Simulation summary

1. MoN in P3m1, #156, Cd at the Mo position (CdMo), substitution level 1/18: r²SCAN lattice parameter a 2.874 angstrom, lattice parameter c 2.859 angstrom, mean dopant-site bond length (CN = 6) 2.328 angstrom, relative variation of the volume per atom 1.512 %
2. SrPd2Si2 in I4/mmm, #139: r²SCAN lattice parameter a 4.308 angstrom, lattice parameter c 9.979 angstrom, mass per unit volume 6.396 g/cc, avg. NN distance r_NN 2.643 angstrom, separation of the closest pair of atoms 2.479 angstrom [experimental value: a = 4.31 Å]
3. Nb4AgSnC2 in P-6m2, #187: r²SCAN ΔE_f -0.40 eV per atom
4. SrCa2Au3 in P4/mmm, (101) surface, 10.3 Å film: HSE (remark: doubtful: it includes the strain energy of another functional's geometry) surface energy 0.74 J/m2
5. ordered Sc0.25In0.5Al0.25N in P2/m, #10, C at the N position (CN) (next to 2 Al, 3 In and 1 Sc), substitution level 1/16: DFT-LDA (remark: doubtful) calculated largest eigenvalue gap in the neighborhood of the Fermi level 0.722 eV
6. anti-CdI2-type Ti2O, P at the O position (PO), substitution level 1/9: GGA-PBEsol substitution energy E_sub 4.84 eV
7. Hf2CrN3 in Immm: HSEsol electronic DOS in a window of about ±0.2 eV centered on the Fermi energy 0.173 states/eV per atom, spin polarisation of the electronic states near the Fermi level -12.06 %, largest on-site spin moment 2.946 μ_B
8. MoB, (100) film, about 8 Å thick, with Ta for the outermost Mo: HSE calculated VBM–CBM gap 0.00 eV
9. BaPd2Cu3 in P6/mmm, #191, neutral Cu-site vacancy (VCu), 36-atom simulation cell, with respect to the elemental phases: GGA-PBEsol energy of formation 1.02 eV
10. TaTe2H in R3m, Br substituting for Te (site 2 of 2), 1 in 32: r2SCAN+D3(BJ)-ATM (remark: doubtful) substitution energy E_sub 0.54 eV
11. ordered Sr2PtCd3Al0.5Ga3.5 in I-42m, #121: MS1 (remark: doubtful: it includes the strain energy of another functional's geometry) ΔE_f -0.42 eV per atom
12. In3Ga3S2Te4 in Cm, #8, 2D sheet, 3L: rVV10 IP 5.26 eV
13. LaPtSi2 in Cmcm, #63: r2SCAN+SOC electronic DOS in a window of about ±0.4 eV centered on the Fermi energy 0.340 states/eV per atom
14. Be2H3BO5 in P1, #1, neutral O-site vacancy (VO) (site 2 of 5), 33-atom simulation cell, with respect to the elemental phases: DFT-LDA (remark: doubtful: it includes the strain energy of another functional's geometry) energy of formation 7.62 eV
15. CaLa4Zn5 in P4/mmm, (110) surface, 7.8 Å film: GGA-PBEsol surface energy 0.87 J/m2
16. Co3IrAl4 in Pmmm, #47: GGA-PBEsol θ_D from elastic constants 552.0 K
17. ZnGaNS in Pmc2_1, #26: HSE average volume per atom 15.2 Å³/atom
18. ordered GeS0.25Se0.75 in P2_1/m, #11, 2D sheet, 2L: GW (G0W0@r2SCAN) calculated lowest direct bandgap 1.958 eV
19. ScTiNi4AlGa in Imm2, #44: GGA-PBEsol ΔE_f -0.57 eV per atom
20. ordered Cd0.5Zn0.5Se0.25Te0.75 in Pm, #6, neutral Cd-on-Zn antisite (CdZn) (next to 1 Se and 3 Te), 32 atoms per supercell: HSE calculated largest eigenvalue gap in the neighborhood of the Fermi level 1.663 eV, calculated gap between the highest occupied and lowest unoccupied levels 1.663 eV
21. n = 2 Ruddlesden–Popper Sr3Ti2O7, Bi at the Ti position (BiTi), substitution level 1/8: GGA-PBEsol (remark: doubtful) net spin magnetisation per cell 0.108 μ_B, largest on-site spin moment 0.018 μ_B
22. In3GaAl3P7 in Cm, #8, neutral P-site vacancy (VP) (site 3 of 7), 42 atoms per supercell: DD-r2SCANH calculated gap between the highest occupied and lowest unoccupied levels 0.000 eV, largest on-site spin moment 0.127 μ_B
23. MnCu2Ga in Fm-3m, (110) surface, 6.2 Å film: HSE magnetic moment 1.08 μB/atom
24. ordered GaP0.25As0.25Sb0.5 in Amm2, #38: HSE calculated largest eigenvalue gap in the neighborhood of the Fermi level 0.712 eV, calculated gap between the highest occupied and lowest unoccupied levels 0.712 eV